First-principles data

2H-molybdenum ditelluride in P63/mmc was studied in rev-vdW-DF2, where its cell length a equals 3.534 Å, its c lattice constant equals 14.06 Å, its D_calc equals 7.669 g/cc and its average nearest-neighbor distance equals 2.731 Å. As measured, MoTe2 (P63/mmc) has a = 3.518, c = 13.974 Å (2H, literature diffraction data) and a density of 7.7 g/cm³ (hexagonal, 298 K). Within DFT (LDA), MnRuCo2Sn2 in P-3m1 (on the lattice of MnRuCo2Ge2) is found to have a magnetization M of 0.83 μ_B/atom. HfTiSiGeO8 in I-4m2 was studied in MACE-MPA-0 (machine-learned potential), where its incompressibility equals 207 GPa. Within DFT-PBEsol, RbYTiO4 in I4mm (on the lattice of RbLaTiO4) (remark: without LO-TO splitting) is found to have a maximum zone-center phonon frequency (no LO-TO splitting) of 859 1/cm. ZrTaTi2Ge2Si6 in C2 was studied in DFT (LDA) (remark: doubtful: it includes the strain energy of another functional's geometry), where its formation energy from the elements equals -0.58 eV per atom. intermetallic TaW in Cmmm (uniaxial strain ε = -3% along [100]) was studied in RPBE, where its computed Eg equals 0.00 eV. Within EAM (force field), intermetallic Ta3Al in Pm-3n is found to have a lowest ω_opt(Γ) (< 0 if imaginary) of 74.06 1/cm. Within DFT-PBEsol, SnAl3 in Cmmm (remark: doubtful) is found to have a Fermi-surface average of vF of 11.17 10⁵ m/s. Within optB88-vdW, V2W2CN3 in Pmm2 is found to have a density of states N(E) averaged over approximately EF ± 0.2 eV of 0.310 states/eV per atom. Within DFT-PBE, hafnium oxide (HfO2) in Pca21 (+2% (001) biaxial strain, out-of-plane dimension fixed) is found to have a me* of 1.89 m_0. BaRbFe4As4 (barium rubidium iron arsenide) in Cmmm was studied in DFT (LDA), where its N(EF) equals 0.890 states/eV per atom, its largest local spin magnetic moment μ_spin equals 0.001 Bohr magnetons and its spin polarisation near the Fermi level equals -47.67 %. Ga3NPAs in P3m1 was studied in SevenNet-l3i5 (machine-learned potential), where its C44 equals 29.97 GPa, its VRH Poisson's ratio equals 0.319, its hardness (Vickers, empirical estimate) equals 4.727 GPa, its longitudinal sound speed in the polycrystalline material equals 4.901 km s⁻¹, its polycrystalline transverse sound velocity equals 2.526 km s⁻¹ and its θD^el equals 318.0 K.